Simulation summary

crystal; symmetry; case; experimental value; functional; remark; theoretical band gap [eV]
MnCoGe; P6₃/mmc, hexagonal; (101̄0) face, t_film = 7.0 Å; -; HISS; -; 0.00
BaSI; C2/m, monoclinic; (010) face, t_film = 9.5 Å; -; hybrid DFT (HSE06); -; 2.58
Ba₂Sr₃Pd; Immm, orthorhombic; (100) face, t_film = 11.0 Å; -; DFT (r2SCAN); -; 0.00
FePt3Cu2; Cmmm; (010) surface, 11.7 Å film; -; WC; -; 0.00
Al5PAsSb3; Imm2; -; -; hybrid DFT (HSE06); -; 1.56
BaPt₂InSn; P2₁/m, monoclinic; (010) face, t_film = 7.0 Å; -; DFT (PBEsol); -; 0.00
LaBS₃; P2₁/m, monoclinic; (100) face, t_film = 15.1 Å; bulk LaBS3 (Pna21): band gap = 3.18 eV; HISS; -; 2.97
Y₄NbN₅; I4, tetragonal; (100) face, t_film = 11.2 Å; -; hybrid DFT (HSE06); -; 0.00
In₃GaAl₂P₃Sb₂As; R3, rhombohedral; -; -; DFT (r2SCAN); doubtful: the gap is so narrow that the bands may be crossed or inverted; 0.06
Ba₂InPbP; -; (010) thin film, ≈10-Å-thick layer with the outermost In substituted by Ga, indices in the ordered crystal's lattice basis; -; optPBE-vdW; -; 0.00
TiNbVIr; F4̄3m, cubic; (110) face, t_film = 13.1 Å; -; HSE12s; -; 0.00
MnIr₅; Cmmm, orthorhombic; (010) face, t_film = 5.7 Å; -; DFT (r2SCAN); -; 0.00